tetragonal niobium(II) sulfide (NbS) (I4₁md) | DFT-r2SCAN | lattice parameter a: 3.323 Å | unit-cell edge length c: 11.31 Å | mass per unit volume: 6.644 g/cc | avg. NN distance rNN: 2.514 Å
rhombohedral AlGa₂InP₄ (R3m) | MS2 | calculated Eg (direct): 1.463 eV
tetragonal In₂La₅LuN₂ (I4/mmm) | DFT-HSE06 | DOS within ~0.2 eV of EF: 0.386 states/eV per atom | Voigt–Reuss–Hill shear modulus: 49.71 GPa | E_Hill: 122.0 GPa | elastic modulus C11: 130.3 GPa | elastic modulus C12: 46.23 GPa | elastic modulus C13: 44.41 GPa
trigonal GaInS₂ (P3m1) | PET-OMat-S+D3(BJ) (machine-learned potential) | E_f: -0.63 eV per atom
monoclinic AsGa₄NP₂ (Cm) | N12 | E_f: -0.28 eV per atom
tetragonal Ni₂O₇PbSn₂ (I4/mmm) | optPBE-vdW (remark: not the ground state) | average volume per atom: 12.5 Å3/atom
rhombohedral Al₃Ga₂N₃P₂ (R3m) | DFT-PBEsol | min. optical phonon freq. at Γ (imag. as negative): 63.99 1/cm
monoclinic Ag₂GeHgSSe₃ (Cm), (001)-plane biaxial strain: +1% | DFT-PBEsol | E_strain: 0.652 meV atom⁻¹ | avg. in-plane stress (+ = tension): 0.416 GPa
NiAs-type titanium(II) selenide, (112̄0)-plane biaxial strain: -1% | PET-MAD-S 1.6 (machine-learned potential) | average volume per atom: 17.1 Å3/atom [expt.: unstrained TiSe (P63/mmc): volume = 17.06 Å³/atom (diffraction)]
monoclinic antimony(III) oxide fluoride (SbOF) (P2₁) | rVV10 (remark: without LO-TO splitting) | maximum zone-center phonon frequency (no LO-TO splitting): 615 1/cm
AlCMo₂ MAX phase | DFT-PBEsol | E_f: -0.22 eV per atom
Ba2RhNbO6 (Fm-3m) | DFT-r2SCAN (remark: without LO-TO splitting) | maximum zone-center phonon frequency (no LO-TO splitting): 774 1/cm
Pb3GeSSe3 (Cm) | DFT-PBEsol (remark: doubtful) | direction-averaged hole mass mh (harmonic mean): 0.419 m0
cubic AlNbRu₂ (Fm3̄m) | PET-MAD-S 1.6 (machine-learned potential) | average volume per atom: 14.6 Å3/atom [expt.: volume = 14.43 Å³/atom (diffraction)]
Sr2SnAgN (P4/mmm) | mBEEF | E_f: -0.34 eV per atom
rhombohedral Cu₃Te₂ (R32), in the unit cell of Pd₃Te₂ | MS-B86bl | DOS within ~0.2 eV of EF: 0.771 states/eV per atom